First-principles data

crystal, symmetry, case, measured, method, remark, result
TiIrO4, Cmmm, "Rh substituting for Ir, 1 in 4", -, r2SCAN meta-GGA, -, density of states within about 0.4 eV of the Fermi level 0.350 states/eV per atom
CdNa₂Si(110) surface, "F-43m, #216", thickness t = 9.9 Å, -, DFT (PBE), -, work function 2.70 eV
SnNiAg₂, "P4/nmm, #129", -, -, DFT-LDA, doubtful: it includes the strain energy of another functional's geometry, energy of formation 0.02 eV per atom
CsCl-type AgLi, "Pm-3m, #221", -, volume 15.90 Å³/atom (diffraction), PW91, -, volume 15.7 Å³ per atom
honeycomb Na2IrO3, -, "Bi substituting for Ir, 25% Bi", -, WC, -, density of states within about 0.4 eV of the Fermi level 0.382 states/eV per atom; spin polarisation near the Fermi level -28.86 %; net spin moment of the cell 1.966 μB; largest spin moment on one atom 0.479 μB
InScSiGeO₇, "P1, #1", -, -, MACE-MPA-0 (machine-learned potential), -, bulk modulus 139 GPa
Nb₂CP, "P6₃/mmc, #194", "Ta replacing Nb (Ta_Nb), sublattice concentration 1/16", -, rSCAN, doubtful: it includes the strain energy of another functional's geometry, substitution energy -0.02 eV
Mn₂CrO₆, "Cmce, #64", "2D form, 2-layer", -, LDA+U, -, electron affinity 7.76 eV